DFT results

Sc3FeGa3Sn2(10-10) surface [P-62m, hexagonal], 6.0 Å thin film / hybrid DFT (HSE06) / work function: 4.09 eV
BaPt2Zn4, (100) surface slab, ≈8-Å-thick layer, indices in the ordered crystal's lattice basis / DFT (r2SCAN) / density of states within about 0.2 eV of the Fermi level: 0.336 states/eV per atom
AgIn3P2Se2 [P-4m2, tetragonal], Tl atom occupying an In lattice site (next to 4 P), 1 of 12 replaced / DFT (PBEsol) / substitution energy: 0.84 eV
TiSe(11-20) surface [P-6m2, hexagonal], 6.7 Å thin film / hybrid DFT (HSE06) (remark: doubtful: it includes the strain energy of another functional's geometry) / surface energy: 1.20 J/m²
RuAgCu2, (11-20) surface slab, about 8 Å thick, with magnesium in place of the outermost silver / HISS / calculated band gap: 0.00 eV
CrRh7 [Fm-3m, cubic], Mo atom occupying a Cr lattice site, 1 of 4 replaced / BEEF-vdW / density of states within about 0.4 eV of the Fermi level: 1.226 states/eV per atom / spin polarisation near the Fermi level: 14.16 % / largest spin moment on one atom: 2.492 μB
NiCu5(010) surface [Amm2, orthorhombic], 5.0 Å thin film / DFT (r2SCAN) / work function: 4.33 eV
Co2PtCu12Al [C2/m, monoclinic], neutral Al-on-Cu antisite (next to 1 Al, 3 Co and 8 Cu), simulation box of 32 atoms / DFT (r2SCAN) / density of states within about 0.4 eV of the Fermi level: 0.354 states/eV per atom / spin polarisation near the Fermi level: -17.32 % / net spin moment of the cell: 7.287 μB / largest spin moment on one atom: 1.897 μB
CeBr3 [P63/m] / DFT (r2SCAN) (remark: doubtful: the cell isn't fully relaxed) / largest spin moment on one atom: 1.007 μB
Sn2Si5C [Pm, monoclinic], neutral Sn-on-Si antisite (site 4 of 5), simulation box of 32 atoms / hybrid DFT (HSE06) / density of states within about 0.4 eV of the Fermi level: 0.176 states/eV per atom
CsCo2S2(101) surface [I4/mmm, tetragonal], 7.1 Å thin film / DFT (r2SCAN) / surface energy: 0.47 J/m²
CaBi2O4(001) surface [C2/m, monoclinic], 12.2 Å thin film / hybrid DFT (HSE06) / electron affinity: 3.03 eV
PtFeO2(11-20) surface [R-3m, rhombohedral], 8.3 Å thin film / DFT (PBEsol) / density of states within about 0.2 eV of the Fermi level: 0.844 states/eV per atom / spin polarisation near the Fermi level: -22.91 % / largest spin moment on one atom: 2.813 μB
LaAl3Ge2 [P63/mmc] / DFT (PBEsol) (remark: doubtful) / density of states within about 0.4 eV of the Fermi level: 0.463 states/eV per atom
MgCd2HgSe4 [I-42m, tetragonal], Ga atom occupying a Hg lattice site, 1 of 5 replaced / DFT (r2SCAN) (remark: doubtful: the k-mesh, or the interpolation on it, may be too coarse) / mean distance from the doped site to its 4 nearest neighbours: 2.525 Å / change in volume per atom: -0.334 %
Sn2Ge6Se3STe4 [Pm, monoclinic] / PET-OMat-S (machine-learned potential) / shear modulus (Hill average): 17.54 GPa / Young's modulus (Hill average): 44.13 GPa / highest zone-centre vibration of the computed cell: 217.4 cm⁻¹ / energy of mixing from SnGe3Se2Te2 and SnGe3S2Te2 in the R3m structure: -0.120 meV/atom / Poisson's ratio (Hill average): 0.258 / longitudinal speed of sound in a polycrystal: 3.106 km/s
SrTiPt2Al [I-4m2, tetragonal], neutral vacancy on the Sr sublattice, 25-atom simulation cell, with respect to the elemental phases / DFT (r2SCAN) / defect formation energy: 3.32 eV
BaScCuTe3 [Cmcm, orthorhombic] / MACE-MPA-0 (machine-learned potential) / bulk modulus: 38 GPa
Pt9AlSn2 [P4/mmm, tetragonal], neutral vacancy on the Pt sublattice (site 3 of 4), simulation box of 24 atoms / DFT (r2SCAN) / density of states within about 0.4 eV of the Fermi level: 0.428 states/eV per atom
Ti4Ag7Au [I4mm, tetragonal] / AM05 / density of states within about 0.4 eV of the Fermi level: 0.526 states/eV per atom
Nb6RuAu [Pm-3, cubic], neutral vacancy on the Ru sublattice, simulation box of 32 atoms / DFT (PBEsol) / density of states within about 0.4 eV of the Fermi level: 0.992 states/eV per atom
Ni5Al2Ge [C2/m, monoclinic], Si atom occupying an Al lattice site, 1 of 8 replaced / DFT (LDA) (remark: doubtful: it includes the strain energy of another functional's geometry) / substitution energy: 0.10 eV
Ca4MgTe5 [R-3m, rhombohedral] / DFT (r2SCAN) / lattice constant a: 4.452 Å / lattice constant c: 54.69 Å
In2Te5(I) [Cc, monoclinic] / HSE06+D3(BJ) / calculated widest gap near the Fermi level: 1.251 eV / calculated gap between filled and empty levels: 1.251 eV
CsKPt2O4 [Amm2, orthorhombic] / DFT (PBEsol) / density of states within about 0.2 eV of the Fermi level: 0.571 states/eV per atom
Cu5ZnO8 [F-43m, cubic], neutral O self-interstitial, 28-atom simulation cell, with respect to the elemental phases / DFT (r2SCAN) / defect formation energy: 1.66 eV
AuSbTe2 [Cmmm, orthorhombic], I atom occupying a Te lattice site, 1 of 16 replaced / hybrid DFT (HSE06) / density of states within about 0.4 eV of the Fermi level: 0.374 states/eV per atom
chalcopyrite CuGaTe2 [I-42d, tetragonal], Ru atom occupying a Cu lattice site, 1 of 10 replaced / GW (G0W0@r2SCAN) / calculated widest gap near the Fermi level: 0.694 eV / calculated gap between filled and empty levels: 0.694 eV [experiment: undoped CuGaTe2 (I-42d): band gap 1.2 eV]
CrRh4 [I4/m, tetragonal] / SevenNet-l3i5 (machine-learned potential) / lowest optical phonon at the zone centre (negative if imaginary): 115.8 cm⁻¹
TaW3SSe7 [Cm], neutral Se vacancy (site 6 of 7), 24-atom cell / r2SCAN+rVV10 (remark: doubtful: the cells may differ in a second way, such as a distortion that only some of them made, so their differences needn't come from the stated change) / largest shift of a host atom: 0.083 Å
MgMn2Cl6 [C2/m, monoclinic], two-dimensional crystal, 2-layer / hybrid DFT (HSE06) (remark: not the ground state) / electron affinity: 3.10 eV
YPdZn(10-10) surface [P-62m, hexagonal], 6.2 Å thin film / hybrid DFT (HSE06) / calculated band gap: 0.00 eV